How well do first-principles methods describe monoclinic Gd2Mo3O12?

### Volume
| source | value | notes |
|---|---|---|
| r²SCAN+U+rVV10 | 13.52 Å³/atom | calculated |
| hybrid DFT (HSE06) | 14.05 Å³/atom | calculated |
| r²SCAN+U | 13.78 Å³/atom | calculated |
| DFT (r2SCAN) | 13.75 Å³/atom | calculated |
| measured | 13.74 Å³/atom | 300 K, diffraction |